Experiment gives CaZnOS (P63mc) a band gap of 4.27 eV (powder, diffuse reflectance). With TASK, we obtain for calcium zinc oxysulfide (CaZnOS) (P63mc, no. 186) (single point on the r2SCAN geometry) a computed band gap of 4.63 eV.

With RPBE, we obtain for monoclinic bismuth iron molybdate a computed band gap of 1.47 eV.

With HSE06, corrected for spin-orbit coupling, we obtain for scheelite SrWO4 (I41/a) a computed band gap of 6.13 eV.

When Sb (amorphous) is measured, the band gap is 0.1 eV. Calculations on A7 elemental antimony with HSEsol yield a computed band gap of 0.00 eV.